1. magnesium lanthanum tantalum nitride (Mg₂LaTaN₄) in Pmn2₁, N-site P (P_N) (site 1 of 3), 1 out of 16: HSE06 theoretical largest gap near E_F 3.324 eV, theoretical electronic gap between occupied and empty levels 3.324 eV
2. Fr2AsP2 in Fmmm, neutral P-on-As antisite, 30-atom cell: DD-r2SCANH theoretical largest gap near E_F 1.803 eV, theoretical electronic gap between occupied and empty levels 1.803 eV
3. Zn2SSe in Pmc21, neutral Cu interstitial, 32-atom cell: r2SCAN+D4 theoretical largest gap near E_F 1.832 eV, theoretical electronic gap between occupied and empty levels 0.000 eV
4. BaMg₂As₂O₈ in R3̄: PBE0 theoretical largest gap near E_F 6.468 eV, theoretical electronic gap between occupied and empty levels 6.468 eV
5. RbHS (rubidium hydrosulfide) in Cmcm, neutral interstitial H (Hᵢ), supercell of 24 atoms: optB88-vdW theoretical largest gap near E_F 2.392 eV, theoretical electronic gap between occupied and empty levels 0.219 eV
6. MgTa₂O₆ (magnesium tantalate) in P4₂/mnm, Ta-site Sb (Sb_Ta), 1 out of 8: HISS theoretical largest gap near E_F 5.456 eV, theoretical electronic gap between occupied and empty levels 5.456 eV [experiment: MgTa2O6 (P42/mnm): optical gap 4.28 eV (at an unstated temperature, from the absorption edge in transmission, on a single crystal)]
7. Na10SrSn12 in I-43m: vdW-DF-C09 theoretical largest gap near E_F 0.719 eV, theoretical electronic gap between occupied and empty levels 0.719 eV
8. intermetallic Cs₂SrMgBi₂ in P4̄m2: r²SCAN theoretical largest gap near E_F 0.966 eV, theoretical electronic gap between occupied and empty levels 0.966 eV
9. GeSi3 in P-4m2: mBEEF theoretical largest gap near E_F 0.886 eV, theoretical electronic gap between occupied and empty levels 0.886 eV
10. magnesium cadmium zinc oxide (MgCd₂ZnO₄) in P2/m: DD-RSH-CAM theoretical largest gap near E_F 3.024 eV, theoretical electronic gap between occupied and empty levels 3.024 eV
11. AgNCO in R-3: AM05 theoretical largest gap near E_F 2.908 eV, theoretical electronic gap between occupied and empty levels 2.908 eV
12. AgAlSe₂ (silver aluminium selenide) in P4̄m2, Ag-site Pb (Pb_Ag), 1 out of 8: r2SCAN+rVV10 theoretical largest gap near E_F 1.452 eV, theoretical electronic gap between occupied and empty levels 0.000 eV [experiment: undoped AgAlSe2 (chalcopyrite, I-42d): band gap 2.55 eV]
13. lead cadmium tin sulfide (Pb₃CdSn₂S₆) in P1̄, Pb-site Bi (Bi_Pb) (site 1 of 2), 1 out of 9: HSE06 theoretical largest gap near E_F 0.708 eV, theoretical electronic gap between occupied and empty levels 0.000 eV
14. ordered Ga₀.₂₅Al₀.₇₅Sb in I4̄2m, Sb-site Te (Te_Sb), 1 out of 20: HSE06 theoretical largest gap near E_F 1.286 eV, theoretical electronic gap between occupied and empty levels 0.000 eV
15. cubic cesium cadmium chloride in Pm3̄m, neutral H interstitial (Hᵢ), supercell of 35 atoms: HSE06 theoretical largest gap near E_F 3.097 eV, theoretical electronic gap between occupied and empty levels 0.000 eV [experiment: undoped CsCdCl3 (P63/mmc): optical gap 4.75 eV (optical absorption)]
16. La3MnGaSe7 in P63, neutral Se vacancy (site 2 of 3), 24-atom cell: HSE03 (remark: not the ground state) theoretical largest gap near E_F 1.922 eV, theoretical electronic gap between occupied and empty levels 1.922 eV, net spin magnetisation per cell 10 μB, highest spin magnetic moment among all atomic sites 4.519 μB